Simulation summary

Crystal; Symmetry; System; Theory; Result; expt.
Na2Pb2O3; R32; -; r²SCAN; computed Eg (direct) 2.82 eV; -
Tl2TeO3 (thallium(I) tellurite); Pmn21, no. 31; -; DD-r2SCANH with spin-orbit coupling; computed VBM–CBM gap 3.35 eV; -
KSbP2S6; P21, no. 4; -; DD-RSH-CAM with spin-orbit coupling; computed VBM–CBM gap 3.51 eV; optical gap = 2.9 eV (give or take 0.1, at room temperature, by diffuse reflectance, on a powder)
Bi2S2IBr; Pmm2, no. 25; -; HSE06+D3; computed VBM–CBM gap 1.84 eV; -
Ba2Ca7B18S36; P-3, no. 147; -; HSE06; ρ_calc 2.30 g/cm^3; -
Sc2HfSe4; I4/mmm, no. 139; -; PBEsol; "ρ_calc 6.49 g/cm^3; density of states at the Fermi energy 0.42 per eV per atom"; -
Zr(HPO3)2; P-3m1; -; r²SCAN; E_form -2.31 eV atom⁻¹; -
KMg2Cd2As3; R-3m, no. 166; element: K; PET-MAD, harmonic (on a structure that the potential relaxed and DFT didn't); "wavenumber of the lowest-lying q = 0 optical phonon computed with an ML potential (negative for an unstable mode) 47 cm^-1; ω_max(Γ) (MLIP, no LO-TO splitting) 334 cm^-1; MLIP-predicted frequency of the softest cell-doubling mode (negative for an unstable mode) 27 cm^-1; wavenumber of the largest imaginary mode from a machine-learned force field (written as negative, 0 if absent) 0 cm^-1; phonon ω_max (MLIP) 334 cm^-1; mean phonon frequency ⟨ω⟩ (MLIP) 147 cm^-1"; -